Calculated properties

Calculations on the (001) surface of rutile-type ZrO2 (P42/mnm) (8.1 Å film) with HSE06@PBE yield a calculated E_g (direct) of 4.995 eV. Experimentally, bulk ZrO2 (monoclinic, P21/c) has a smallest direct gap of 5.3 eV (electron energy loss spectroscopy).

With LDA, we obtain for the (111) surface of gold (slab thickness = 21.6 Å) a density of states within about 0.2 eV of the Fermi energy of 0.311 states/eV per atom.

With HSE, we obtain for trigonal rubidium thallium tin fluoride (RbTlSnF6) (#156) a calculated E_g (direct) of 6.392 eV.

With GFN1-xTB (tight binding), we obtain for a neutral W vacancy (site 1 of 3) in NbW3S2Se6 (P3m1) (36-atom cell) a density of states within about 0.4 eV of the Fermi energy of 0.533 states/eV per atom.

With PBE+D3(BJ), we obtain for As substituting for S (next to 3 Mo) in hexagonal molybdenum zirconium sulfide (MoZrS4) (#187) (1/16 substitution) a density of states within about 0.4 eV of the Fermi energy of 0.290 states/eV per atom.

Calculations on orthorhombic zirconium germanate (#31) with HSE06@PBE yield a calculated band gap of 5.8 eV.

With GGA-PBE, we obtain for triclinic Hf4AgZnAl2Ga4 (#2) (remark: doubtful: it includes the strain energy of another functional's geometry) a mixing energy relative to Hf4AgZnAl6 and Hf4AgZnGa6 in the C2/m structure of -11.07 meV atom⁻¹.

With GGA-PBEsol, we obtain for neutral antisite Zn on the Mg sublattice in orthorhombic magnesium zinc oxide (MgZn2O3) (#44) (+1% equibiaxial strain in (100) ∥ cubic {110}, supercell size: 30 atoms, pure elemental reservoirs) a formation energy of 2.4 eV.

Calculations on the (001) surface of orthorhombic Co2Ni2Cu intermetallic (#71) (slab thickness = 6.2 Å) with GGA-PBEsol yield a net magnetic moment μ of 1.0 μ_B/atom.

With GGA-PBE, we obtain for monoclinic Ga5AlPN5 (#8) an enthalpy of formation of -0.5 eV/atom.

With GGA-PBE, we obtain for a neutral Al monovacancy in rhombohedral lanthanum yttrium aluminum oxide (LaYAl2O6) (#155) (40-atom cell, μ_i = μ_i(pure element)) (remark: doubtful: it includes the strain energy of another functional's geometry) a formation energy of 11.7 eV.

Calculations on wurtzite magnesium selenide (#186) with GGA-PBEsol yield a calculated band gap of 2.5 eV. In the lab, MgSe (zinc blende, F-43m) shows a band gap of 4.05 eV (300 K).

With GGA-PBE, we obtain for the (11-20) surface of trigonal rubidium palladium carbide (Rb2PdC2) (#164) (slab thickness = 8.2 Å) a γ_surf of 0.3 J/m2.

Calculations on trigonal B3N2P (#156) with PET-OMat-S (machine-learned potential) (remark: without LO-TO splitting) yield a highest-frequency Γ mode without LO–TO splitting of 1031 cm⁻¹.

Calculations on GeSiC2 (P-6m2) with rVV10 yield a length of lattice vector a of 3.182 Å, a c-axis lattice parameter of 7.176 Å, a density ρ of 3.293 g/cc, an average nearest-neighbor distance ⟨d_NN⟩ of 1.837 Å and an avg. distance from Ge to its 3 NNs of 1.837 Å.

With GGA-PBEsol, we obtain for the (11-20) surface of TiO2 (P6222) (6.7 Å film) a γ_surf of 0.5 J/m2. Experiment gives TiO2 (rutile, P42/mnm) a mean surface energy of 2.2 J/m² (anhydrous surface).

With LDA, we obtain for hexagonal tungsten molybdenum carbide (WMo2C3) (#187) a density of states within about 0.2 eV of the Fermi energy of 0.190 states/eV per atom.

With GGA-PBE, we obtain for a neutral Cu-on-Hg antisite in stannite Cu2HgSiTe4 (I-42m) (32-atom cell, from the pure elements) a formation energy of 0.3 eV.

With GGA-PBE, we obtain for neutral N in an interstitial position in hexagonal titanium germanide (Ti5Ge3) (#193) (supercell of 32 atoms) a density of states within about 0.4 eV of the Fermi energy of 0.688 states/eV per atom.

Calculations on a 2D form of trigonal manganese(III) chloride (#153) (1L nanosheet) with rVV10 (remark: not the ground state) yield an E_vac − E_CBM of 6.2 eV.

With revTPSS, we obtain for hexagonal mercury sulfide (#186) (remark: doubtful: it includes the strain energy of another functional's geometry) an enthalpy of formation of -0.1 eV/atom. In experiments on HgS (P3121), the formation enthalpy is -58.2 kJ/mol (298 K, red form).

With GGA-PBEsol, we obtain for the (10-10) surface of wurtzite CdTe (P63mc) (7.9 Å film) a calculated band gap of 1.5 eV. In experiments on CdTe (wurtzite, P63mc), the band gap is 1.53 eV (nanostructure, micro-photoluminescence).

With GGA-PBEsol, we obtain for rhombohedral AgPd3Zn4 intermetallic (#166) a density ρ of 9.936 g/cc, an average nearest-neighbor distance ⟨d_NN⟩ of 2.631 Å, a length of lattice vector a of 5.684 Å, a c-axis lattice parameter of 12.34 Å, an avg. distance from Ag to its 12 NNs of 2.736 Å and an avg. distance from Pd to its 12 NNs of 2.736 Å.

Calculations on SnSiO4 (C2221) with PW91 (remark: doubtful: it includes the strain energy of another functional's geometry) yield an enthalpy of formation of -1.9 eV/atom.

Calculations on S substituting for N in tetragonal silver strontium nitride (AgSrN) (#131) (1/8 substitution) with GGA-PBE yield a calculated HOMO-LUMO energy gap ΔE_HL of 0.000 eV.

Calculations on neutral antisite Se on the S sublattice in orthorhombic SnSSe (#74) (supercell of 24 atoms) with r2SCAN+rVV10 yield a calculated largest E_g near the Fermi energy of 0.665 eV and a calculated HOMO-LUMO energy gap ΔE_HL of 0.665 eV. In experiments on SnSSe (alloy, P-3m1), the band gap is 1.59 eV (nanostructure, diffuse reflectance).

With GGA-PBEsol, we obtain for the (100) surface of rutile vanadium dioxide (#136) (slab thickness = 11.5 Å) a vacuum work function of 5.7 eV. When VO2 (P21/c) is measured, the work function is 4.81 eV.

With PBEsol+D3(BJ), we obtain for 3R-gallium selenide a calculated band gap of 0.9 eV. In experiments on it, the band gap is 2.0 eV.

Calculations on trigonal yttrium aluminum indium nitride (Y3AlIn2N6) (#156) with GGA-PBEsol yield a density ρ of 5.349 g/cc, an average nearest-neighbor distance ⟨d_NN⟩ of 2.121 Å, a length of lattice vector a of 3.608 Å, a c-axis lattice parameter of 16.72 Å, an avg. distance from Al to its 4 NNs of 2.053 Å and an avg. distance from In to its 4 NNs of 2.177 Å.

Calculations on ZrMo3Te8 (Pm) with rVV10 yield an enthalpy of formation of -0.3 eV/atom.

Calculations on a 2D form of rhombohedral WSSe (#160) (3-layer stack) with HSE (remark: doubtful) yield an E_vac − E_CBM of 5.2 eV.

With rev-vdW-DF2, we obtain for Ge substituting for As in lautite (CuAsS) (1/8 substitution) a density of states within about 0.4 eV of the Fermi energy of 0.191 states/eV per atom.